formula, space group, system, method, remark, result, experimental value
IrCoAl2(110) surface, No. 225, 6.2 Å slab, DFT (PBEsol), -, electron work function 4.97 eV, -
Ti2TaVGe2Si6, No. 5, -, DFT (PBE), -, density of electronic states g(E) within roughly 0.4 eV on either side of the Fermi level 0.327 states/eV per atom, -
rhombohedral CrCl3, No. 148, -, r2SCAN+rVV10, -, magnetization M 0.75 μB/atom, "saturation moment per atom = 0.72 μB (in a saturating field, magnetometry)"
CoCuSi2(010) surface, No. 26, 17.0 Å slab, PET-OMat-S (machine-learned potential), -, γ_surf 1.46 J m-2, -
Ga2PSb, No. 160, "point defect Li_i (q = 0), 32-atom supercell, referenced to the pure elements", DFT (PBE), doubtful, formation energy -0.05 eV, -
C40 TaSi2(0001) surface, -, 4.4 Å slab, vdW-DF-cx, doubtful: it includes the strain energy of another functional's geometry, γ_surf 2.53 J m-2, -
CdMgTe2(11-20) surface, No. 156, 9.3 Å slab, HSE06@PBE, -, valence band maximum below the vacuum level 6.11 eV, -
Ta3Nb3Sn2, Pmm2, -, PET-OMat-S (machine-learned potential), -, E_form -0.11 eV atom⁻¹, -
TiNbRu2(110) surface, No. 123, 4.3 Å slab, DFT (PBE), -, electron work function 3.95 eV, -
Cd2SnO4(010) surface, No. 55, 10.0 Å slab, DFT (PBEsol), -, electron affinity 5.27 eV, -
trirutile MgBi2O6, -, -, DFT (PBEsol), -, E_form -1.31 eV atom⁻¹, -
dhcp Co(0001) surface, -, 13.9 Å slab, DFT (PBEsol), -, γ_surf 2.57 J m-2, "Co (Fm-3m): mean surface energy = 1.95 J/m² (solid-vapour, near melting point)"
Ti3Nb2N5(001) surface, No. 71, 15.2 Å slab, r2SCAN+rVV10, -, electron work function 3.43 eV, -
HfZrN2(11-20) surface, No. 187, 9.5 Å slab, DFT (PBE), -, γ_surf 2.44 J m-2, -
ε-Lu2S3(0001) surface, -, 12.0 Å slab, DFT (r2SCAN), -, electron affinity 4.82 eV, -
Li2NbBiO6(11-20) surface, No. 148, 5.2 Å slab, DFT (PBE), -, electron affinity 5.47 eV, -
W3Ag(111) surface, No. 221, 9.2 Å slab, BLYP, -, electron work function 4.45 eV, -
ferroelectric LiTaO3, R3c, "(11-20) surface, 5.2 Å film", DFT (PBE), -, calculated smallest direct gap 3.911 eV, bulk LiTaO3 (R3c): smallest direct gap = 4.9 eV (298 K)
MnSe, C2/m, "neutral N interstitial, under +2% of biaxial strain in the (11-20) plane, 36-atom cell", r2SCAN+rVV10, "doubtful: the moment doesn't fit the electron count, so bands are partly filled on this k-mesh", total spin moment m_s of the cell 0.542 μB; maximum spin magnetic moment on a single atom 4.308 μB, -
Cu6In3AlGa2O12, No. 162, -, MACE-MPA-0 (machine-learned potential), -, Voigt–Reuss–Hill shear modulus 44.01 GPa; VRH-averaged elastic modulus E 118.6 GPa; frequency of the highest optical mode at Γ in the computed cell 672.5 1/cm; mixing energy relative to Cu2InGaO4 and Cu2InAlO4 in the P-3m1 structure 0.682 meV per atom, -
MnAu2, No. 139, -, SevenNet-l3i5 (machine-learned potential), -, mean atomic volume 17.0 Å3/atom, -
SnSiO4(010) surface, No. 65, 12.9 Å slab, LAK, -, calculated band-gap energy 2.38 eV, -
In3AlN4, No. 156, "point defect C_N (site 3 of 4), dopant: C, 25%", DFT (PBEsol), -, lattice parameter along the a axis 3.402 Å; c 11.50 Å; mean dopant–neighbour distance over the 4 closest atoms 2.187 Å; relative variation of the volume per atom 1.413 %, -
SnGeTe2, No. 8, "point defect In_Sn, 1 out of 9", DFT (r2SCAN), "doubtful: the cells may differ in a second way, such as a distortion that only some of them made, so their differences needn't come from the stated change", ΔE_sub -0.09 eV, -